First-principles data

Compound, Space group, Method, Remark, Result, observed
Ca2TiNbO6, P4/mmm, SCAN, -, density of states within about 0.2 eV of the Fermi level 0.192 states/eV per atom, -
trigonal CoAgCu, "P3m1, no. 156", EAM (force field), -, bulk modulus 134 GPa, -
tetragonal Rb₂Na₄Ni₂O₅, "P4₂/mnm, no. 136", PBE+U, -, volume 16.7 Å³/atom, -
orthorhombic HfGeO₄, "Cmmm, no. 65", r²SCAN+D3(BJ), -, mean electron mass 0.37 m_e, -
orthorhombic YReRu₂Si₂, "Cmmm, no. 65", GGA-PBE, -, lattice constant a 5.579 Å; lattice constant b 9.329 Å; lattice constant c 3.782 Å; density 9.000 g/cm³; mean distance to the nearest neighbour 2.562 Å; shortest distance from Re to its first shell of neighbours 2.484 Å, -
monoclinic Ga₅AlP₆, "Cm, no. 8", GGA-PBEsol, -, lattice constant a 14.28 Å; lattice constant b 3.839 Å; lattice constant c 9.167 Å; density 3.857 g/cm³; mean distance to the nearest neighbour 2.353 Å; β of the conventional cell 105.9 °, -
ZnIn6SiN8, Pm, GGA-PBEsol, doubtful: the gap is so narrow that the bands may be crossed or inverted, calculated band gap 0.02 eV, -
gamma-InSe, R3m, PBEsol+D3(BJ), -, bulk modulus 35 GPa, "bulk modulus = 35 GPa (3-layer polytype, ultrasonic measurement)"
tetragonal Mn₂Al₂PbGe, "P4mm, no. 99", DFT-LDA, -, energy of formation 0.05 eV/atom, -
MgTiO3, Imma, PBEsol+U, -, mean electron mass 0.94 m_e, -
NiPtCo, P3m1, SevenNet-0 (machine-learned potential), not the ground state, bulk modulus 246 GPa, -
hexagonal Pb₂Bi, "P6/mmm, no. 191", GGA-PBE, -, density 10.84 g/cm³; mean distance to the nearest neighbour 3.326 Å; lattice constant a 5.659 Å; lattice constant c 3.442 Å; mean distance from the Pb site to its 11 nearest neighbours 3.531 Å, -